[PET-OMAD-S+D3(BJ) (machine-learned potential)] SrV2O6 (space group C2/m): volume = 12.5 Å³/atom; vs measured: SrV2O6 (Pnma): volume 12.49 Å³/atom (diffraction)
[PET-OMat-S (machine-learned potential)] Ta6WMo5 (space group C2/m), vanadium replacing molybdenum (site 3 of 3), 1 of 10 replaced: substitution energy = 0.41 eV
[MGGAC] MgFe2 (space group P63/mmc), (10-10) surface plane, 8.3 Å thick film: calculated band gap = 0.00 eV
[r²SCAN] Cr2GaC MAX phase, Co_Cr, 1 of 16 replaced (remark: doubtful: the cell isn't fully relaxed): substitution energy = -1.01 eV
[PET-OMat-S (machine-learned potential)] La8Rh5Co (space group I-4), Pd_Rh (site 1 of 2), 1 of 10 replaced: substitution energy = -0.15 eV
[PBEsol] corundum-type Ti2O3 (space group R-3c), Ir substituting for Ti, 1 in 16: substitution energy = 6.83 eV
[PBEsol] ordered Mg0.4Zn0.4Cd0.2Se0.8Te0.2 (space group Cm): hole mass (harmonic mean over directions) = 0.410 m_e, energy of mixing from Mg2Zn3Se4Te and Mg2Cd3Se4Te in the R3m structure = 4.131 meV/atom
[r²SCAN+rVV10] CuSiO3 (space group Pmma) (remark: not the ground state): lattice constant a = 8.567 Å, lattice constant b = 2.831 Å, lattice constant c = 4.620 Å; vs measured: a = 8.774, b = 2.833, c = 4.636 Å (orthorhombic, CuGeO3 type, powder, standard setting, X-ray diffraction, on the paper's own axes)
[r²SCAN] Lu2Pt (space group Pnma), (001) surface plane, 12.7 Å thick film: density of states within about 0.2 eV of the Fermi level = 0.920 states/eV per atom
[HSE06] K4H3F (space group I4/mmm), (100) surface, 5.5 Å film: electron affinity = 0.58 eV
[HISS] IrCo7Ni2 (space group C2/m): calculated band gap = 0.00 eV
[LDA+U] U2S3OCl4 (space group R3m): hole mass (harmonic mean over directions) = 2.528 m_e
[optB88-vdW] SrInAlTe4, thin (100)-oriented layer, ~12 Å thick, indexed on the ordered crystal's axes, outermost Te replaced by S: ionization energy = 5.65 eV
[r²SCAN] Ti2TaCo7Pt2 (space group P2/m), Rh substituting for Co (next to 8 Co, 2 Ta and 2 Ti), 1 in 14: density of states within about 0.4 eV of the Fermi level = 0.800 states/eV per atom
[r²SCAN] ordered Cs0.5K0.5IO3 (space group Pm): mean distance from Cs to its 12 nearest neighbours = 3.277 Å, mean distance from K to its 12 nearest neighbours = 3.254 Å
[SOGGA] Cr2O3 (space group Immm), (010) surface plane, 3.9 Å thick film (remark: not the ground state): electron affinity = 3.54 eV; vs measured: Cr2O3 (R-3c): electron affinity 3.93 eV